Calculated properties

1. InAu₅Al in P4/mmm, no. 123: DFT-LDA DOS near EF (about ±0.2 eV) 0.295 states/eV per atom
2. Sc₅FeS₆ in P-31m, no. 162: r2SCAN meta-GGA (remark: not the ground state) softest optical mode frequency at q = 0 (negative if unstable) -49.62 cm-1
3. W5MoN6 in P3m1: r2SCAN meta-GGA e-ph resistivity at room temperature (I ∥ ab) 74.50 uOhm cm, phonon-induced electrical resistivity in the c direction at room temperature 48.95 uOhm cm, electron-phonon coupling strength λ 1.419, mean free path le of conduction electrons at room temperature 1.687 nm
4. InGeSb in P213: PET-OMAD-S (machine-learned potential) formation energy from the elements 0.20 eV per atom
5. A15 Mo3Sn in Pm-3n: N12 DOS near EF (about ±0.2 eV) 0.609 states/eV per atom
6. ScPt2Cd in I-4m2, on the lattice of ScPt2In: r2SCAN meta-GGA e-ph resistivity at room temperature (I ∥ ab) 11.21 uOhm cm, phonon-induced electrical resistivity in the c direction at room temperature 12.67 uOhm cm, electron-phonon coupling strength λ 0.218, mean free path le of conduction electrons at room temperature 14.85 nm
7. Sc₄S in R-3m, no. 166: MACE-MPA-0 (machine-learned potential) Voigt–Reuss–Hill shear modulus 26.40 GPa, aggregate Young's modulus Y (VRH) 68.79 GPa, C11 105.3 GPa, C12 35.29 GPa, C13 30.80 GPa, C33 118.5 GPa
8. ordered Ta₁.₅Nb₀.₅Re in P4/mmm, no. 123: DFT (PBEsol) C33 414.9 GPa, C44 117.6 GPa, VRH Poisson's ratio 0.296, polycrystalline P-wave velocity 4.999 km/s, polycrystalline shear wave velocity 2.689 km/s, ΘD (elastic) 351.5 K
9. m-HfO₂, ε_biax = +1% in the (010) plane: DFT (PBEsol) strain energy 1.779 meV atom⁻¹, avg. in-plane stress (+ = tension) 2.803 GPa
10. Cd₂B in P-3m1, no. 164, cell parameters taken from Mg₂B: SCAN+rVV10 calculated E_gap 0.00 eV
11. LaAuO3 in P21/m: optB88-vdW (remark: doubtful) me* 1.81 mₑ
12. Co₂B in C2/m, no. 12: r2SCAN meta-GGA DOS near EF (about ±0.2 eV) 0.675 states/eV per atom, spin polarization around the Fermi energy -55.86 %, highest spin magnetic moment among all atomic sites 1.458 μ_B [expt.: Co2B (tetragonal CuAl2-type, I4/mcm): ordered moment = 0.8 μB (for Co)]
13. La₂RhNiB₂N₂ in P-4m2, no. 115: DFT (PBEsol) C33 287.8 GPa, C44 71.38 GPa, VRH Poisson's ratio 0.308, polycrystalline P-wave velocity 6.009 km/s, polycrystalline shear wave velocity 3.167 km/s, ΘD (elastic) 446.8 K
14. Pb₅Sn₃Se₈ in R-3m, no. 166, cell parameters taken from Cd₅Sn₃Se₈: PET-OMat-S (machine-learned potential) (remark: without LO-TO splitting) ω_max(Γ) 173 cm-1
15. SrLaPt2Zn2 in P-3m1: MACE-MPA-0 (machine-learned potential) (remark: without LO-TO splitting) ω_max(Γ) 173 cm-1
16. ordered GaP₀.₅As₀.₅ in P3m1, no. 156, shear strain of +3.38% between the [11-20] and [1-100] directions: HSE06 hybrid DFT calculated E_gap 1.44 eV [expt.: unstrained GaP0.5As0.5 (alloy, F-43m): band gap = 2.0 eV (300 K)]
17. SrCaCl₂Br₂ in P-1, no. 2: r2SCAN meta-GGA frequency of the highest optical mode at Γ in the computed cell 221.2 cm-1, mixing energy relative to SrClBr and CaClBr in the P21/m structure 3.990 meV atom⁻¹
18. La3Au3SbP2H3 in R3: vdW-DF2 cell volume per atom 21.2 Å³ per atom
19. AlLaZnIn₂ in I-4m2, no. 119: HISS+SOC calculated E_gap 0.00 eV
20. Fr₂MoOBr₅ in I4mm, no. 107: TPSS highest spin magnetic moment among all atomic sites 0.833 μ_B
21. Ti₂AlC in R-3m, no. 166: HSE06 hybrid DFT cell volume per atom 13.8 Å³ per atom
22. CsLuO₂ in P6₃/mmc, no. 194: MACE-MPA-0 (machine-learned potential) (remark: without LO-TO splitting) ω_max(Γ) 489 cm-1
23. SrLi₂Al₃ in P6/mmm, no. 191: LAK formation energy from the elements -0.19 eV per atom
24. NbMnRuIr in F-43m, no. 216, ε_biax = -0.5% in the (111) plane: HSE12s DOS near EF (about ±0.2 eV) 0.110 states/eV per atom, spin polarization around the Fermi energy -7.10 %, highest spin magnetic moment among all atomic sites 4.406 μ_B, strain energy 1.133 meV atom⁻¹, avg. in-plane stress (+ = tension) -2.408 GPa